Calculated properties

Within TM, Cd2HgBe2Te5 (R3m, #160) is found to have an average volume per atom of 29.2 A^3/atom.

Within HSEsol, Ag2In3 (P-3m1, #164) is found to have an average volume per atom of 22.1 A^3/atom.

GaB2 (P6/mmm, #191) was studied in PBEsol, where its average volume per atom equals 9.3 A^3/atom.

Measurements on unstrained AgInO2 (R-3m) find a volume of 14.63 Å³/atom (diffraction). Within mBEEF, delafossite AgInO2 (R-3m, #166) (-3% [11-20] uniaxial strain) is found to have an average volume per atom of 14.8 A^3/atom.

Zr2SSe2Te (Cm, #8) (-1.5% [010] uniaxial strain) was studied in r²SCAN+D3(BJ), where its average volume per atom equals 26.4 A^3/atom.

Within OFR2, TaNb2Au6 (R-3m) (at 8 GPa) is found to have an average volume per atom of 16.3 A^3/atom.

La4Ga4SeS (C2/m, #12) was studied in PBEsol, where its average volume per atom equals 24.2 A^3/atom.

Within PET-OMAD-S (machine-learned potential), Ga2PBi (P-4m2, #115) is found to have an average volume per atom of 25.3 A^3/atom.

Within PET-OMat-S (machine-learned potential), CdZnTe2 (Pmm2, #25) ((001) plane strained biaxially by -1%) is found to have an average volume per atom of 32.5 A^3/atom.

NaScSTe (Cc, #9) was studied in PBEsol (remark: doubtful: it relaxed to a cell whose proportions differ from the given one's by over 8%), where its average volume per atom equals 24.9 A^3/atom.

Within r²SCAN+D3(BJ), TiMo3S5Te3 (P3m1, #156) is found to have an average volume per atom of 20.7 A^3/atom.

Within EAM (force field), NiAuCu2 (R3m, #160) is found to have an average volume per atom of 13.3 A^3/atom.